Simulation summary

orthorhombic ScZnGaAl (No. 47) by DFT (PBEsol) (remark: without LO-TO splitting) → highest-frequency Γ mode without LO–TO splitting 322 cm⁻¹
Y3Ru2Ni (P4/mmm), +2% biaxial strain in the (110) plane, other dimensions held by SevenNet-0 (machine-learned potential) (remark: without LO-TO splitting) → highest-frequency Γ mode without LO–TO splitting 183 cm⁻¹
Co4Ni2Al3In3 (I4/mmm) by BLYP (remark: doubtful: it includes the strain energy of another functional's geometry) → alloy formation enthalpy from the P4/mmm parent compounds Co2NiAl3 and Co2NiIn3 92.41 meV per atom
tetragonal CuAgCoBr4 (No. 82), -1.5% strain applied along the [110] axis by CHGNet 0.3.0 (machine-learned potential) → V/N 28.8 Å³/atom
monoclinic Ca2ZrSnN4 (No. 10), pressure: 2 GPa by DFT (PBEsol) → theoretical E_g (direct) 1.102 eV
tetragonal Ti2Ni2InBi (No. 122) by DFT (PBEsol) (remark: doubtful) → CBM effective mass 0.76 m₀
CrIr3 (Pm-3m), -1.5% biaxial strain in the (110) plane by PBEsol+DMFT → maximum dynamically screened moment of a d shell in the paramagnetic state 0.957 μB, maximum equal-time d-shell moment 2.235 μB, ratio of the quasiparticle effective mass to the band mass 1.666
Cd3ZnSe4 (R3m), at 3 GPa by HSE06 hybrid DFT → volume strain ε_V -5.003 %
RuTi (R-3m) by r2SCAN meta-GGA → bulk elastic modulus 231 GPa
tetragonal SrGa3Al4 (No. 123) by r2SCAN meta-GGA → lattice constant a 4.498 angstrom, cell length c 7.968 angstrom, density 4.170 g cm⁻³, mean nearest-neighbour distance 2.700 angstrom
NbAu4 (I4/m), -2.4% uniaxial strain along [001], other dimensions held by PET-OMat-S (machine-learned potential) (remark: without LO-TO splitting) → highest-frequency Γ mode without LO–TO splitting 162 cm⁻¹
rhombohedral Ga3Al2P4Bi (No. 160) by r2SCAN+rVV10 → formation energy from the elements -0.41 eV/atom
monoclinic HfSnGe2O8 (No. 8) by SevenNet-0+D3(BJ) (machine-learned potential) → V/N 12.3 Å³/atom
rhombohedral NiPtF6 (No. 148), +1.5% biaxial strain in (10-10), no Poisson relaxation by SevenNet-0 (machine-learned potential) → lowest optical-branch frequency at the BZ center (negative for an imaginary mode) 118.7 cm⁻¹
Ta8Ni3C (P422), on the lattice of Ta8Si3C by DFT (PBEsol) (remark: without LO-TO splitting) → highest-frequency Γ mode without LO–TO splitting 342 cm⁻¹
rhombohedral scandium iodide (No. 148), (0001) in-plane biaxial strain of -1.5% by r2SCAN+D3(BJ) (remark: without LO-TO splitting) → highest-frequency Γ mode without LO–TO splitting 262 cm⁻¹
tetragonal ordered Mg0.2Cd0.8Te (No. 119), (001) in-plane biaxial strain of -3% by HSE06 hybrid DFT → theoretical E_g (direct) 1.779 eV, strain energy 8.614 meV per atom, average in-plane stress (tensile positive) -1.344 GPa
orthorhombic YScInN3 (No. 44) by r2SCAN meta-GGA → formation energy from the elements -1.35 eV/atom
Cd2Mg2SSe3 (Amm2) by PET-MAD-S 1.6 (machine-learned potential) → formation energy from the elements -1.15 eV/atom
cubic CuZn3Te4 (No. 215) by r2SCAN+SOC → D(E) averaged from about 0.2 eV below to about 0.2 eV above E_F 0.487 states/eV per atom
orthorhombic SrCaMgBiSb (No. 36) by DFT (PBEsol) (remark: without LO-TO splitting) → highest-frequency Γ mode without LO–TO splitting 252 cm⁻¹
trigonal Sn2S2SeTe (No. 156), with the lattice vectors of Zr2S2SeTe by r2SCAN+rVV10 (remark: without LO-TO splitting) → highest-frequency Γ mode without LO–TO splitting 322 cm⁻¹
GaAl5N5P (P3m1) by DFT (PBEsol) → V/N 11.8 Å³/atom
cubic MgHfAu2 (No. 225) by SOGGA → formation energy from the elements -0.58 eV/atom
Ca2SnTe2Se (C2/m) by DFT (PBEsol) (remark: doubtful: it relaxed to a cell whose proportions differ from the given one's by over 8%) → hole effective mass (harmonic mean over directions) 0.285 m₀, Voigt–Reuss–Hill shear modulus 26.17 GPa, modulus of elasticity (Hill average) 65.68 GPa, frequency of the highest optical mode at Γ in the computed cell 222.2 cm⁻¹, alloy formation enthalpy from the P-3m1 parent compounds Ca2SnTe3 and Ca2SnSe3 31.25 meV per atom, polycrystalline Poisson's ratio ν (Hill average) 0.255
orthorhombic Ta2NbV3Mn6 (No. 65) by MACE-MPA-0 (machine-learned potential) → formation energy from the elements -0.25 eV/atom
orthorhombic tridymite (SiO2) (C2221), +2% biaxial strain in the (100) plane, other dimensions held by r2SCAN meta-GGA → theoretical E_g (direct) 6.214 eV [experiment: unstrained SiO2 (P42/mnm): optical gap 8.75 eV (single crystal, 290 K, optical absorption threshold)]
Mg3Ir2RhGa3 (P-62m) by DFT (PBEsol) → D(E) averaged from about 0.2 eV below to about 0.2 eV above E_F 0.375 states/eV per atom, Voigt–Reuss–Hill shear modulus 57.50 GPa, modulus of elasticity (Hill average) 150.9 GPa, elastic tensor component C11 235.7 GPa, elastic tensor component C12 116.0 GPa, elastic tensor component C13 86.89 GPa
tetragonal MoNi2Al3 (No. 123) by PET-OMat-S (machine-learned potential) (remark: without LO-TO splitting) → highest-frequency Γ mode without LO–TO splitting 359 cm⁻¹
BaAgGa3 (I4mm), +2.4% biaxial strain in the (001) plane by HSE06 hybrid DFT → average in-plane stress (tensile positive) 1.415 GPa
tetragonal mercury telluride (No. 136) by Stillinger-Weber (force field) → lowest optical-branch frequency at the BZ center (negative for an imaginary mode) 15.45 cm⁻¹
cubic cesium silver bismuth bromide (No. 225), pressure: 1 GPa by DFT (PBEsol) (remark: without LO-TO splitting) → highest-frequency Γ mode without LO–TO splitting 186 cm⁻¹ [experiment: Cs2AgBiBr6 (Fm-3m): highest zone-centre phonon 177 cm⁻¹ (by Raman spectroscopy, on a single crystal)]